Calculated properties

Fe₃Mn₂Ni₃Pt₄ (Amm2, orthorhombic), -3% uniaxial strain along [001] / DFT (PBE) / volume 13 Å³/atom
As₂Nb₃P₂Ta (Cm, monoclinic), +1% biaxial strain in the (001) plane / r2SCAN meta-GGA / volume 17 Å³/atom
β-GaSe (P6₃/mmc, hexagonal), -2.25% biaxial strain in the (0001) plane / DFT-LDA / volume 23 Å³/atom [experiment: unstrained GaSe (P63/mmc): volume = 24.13 Å³/atom (diffraction)]
CoMoPtTi (F4̄3m, cubic) / EAM (force field) (remark: not the ground state) / volume 15 Å³/atom
α-NaVO3 (C2/c), +1% biaxial strain in the (001) plane / PET-MAD-S 1.6 (machine-learned potential) / volume 14 Å³/atom [experiment: unstrained NaVO3 (Cc): volume = 13.74 Å³/atom (diffraction)]
MoS₂Se₂W (P6̄m2, hexagonal), +3.6% biaxial strain in the (0001) plane / GFN1-xTB (tight binding) / volume 19 Å³/atom
O₂Si (Ima2, orthorhombic), at 8 GPa / PET-OMAD-S (machine-learned potential) / volume 12 Å³/atom [experiment: O2Si (P3221) at ambient pressure: volume = 12.56 Å³/atom (diffraction)]
Cs₂Se (P6₃/mmc, hexagonal), at 2 GPa / DFT-LDA / volume 35 Å³/atom
CoFe₂Ni (P4/mmm, tetragonal), -1.5% biaxial strain in the (001) plane / MEAM (force field) / volume 12 Å³/atom
Ga₂Zr₃ (P4/mbm, tetragonal) / DFT (PBE) / volume 20 Å³/atom [experiment: volume = 19.94 Å³/atom (diffraction)]
GeNb₃Ni₃Si₂Sn (Pm, monoclinic) / rev-vdW-DF2 / volume 16 Å³/atom
Ce2Ru3Pt3B4 (P6/mmm), -0.75% uniaxial strain along [0001] / PET-OMat-S (machine-learned potential) / volume 14 Å³/atom
Mn₂O₅Sr₂ (P4/mmm, tetragonal), spins ferromagnetic / DFT-LDA / volume 12 Å³/atom [experiment: Mn2O5Sr2 (Pbam): volume = 12.58 Å³/atom (diffraction)]
HgMgSe₂ (R3m, rhombohedral) / vdW-DF-C09 / volume 28 Å³/atom
Ni (I4/mmm, tetragonal) / MACE-MPA-0 (machine-learned potential) / volume 11 Å³/atom [experiment: Ni (Fm-3m): volume = 10.94 Å³/atom (diffraction)]
ClHgNZn (P3m1, trigonal) / PET-OMat-S+D3(BJ) (machine-learned potential) / volume 21 Å³/atom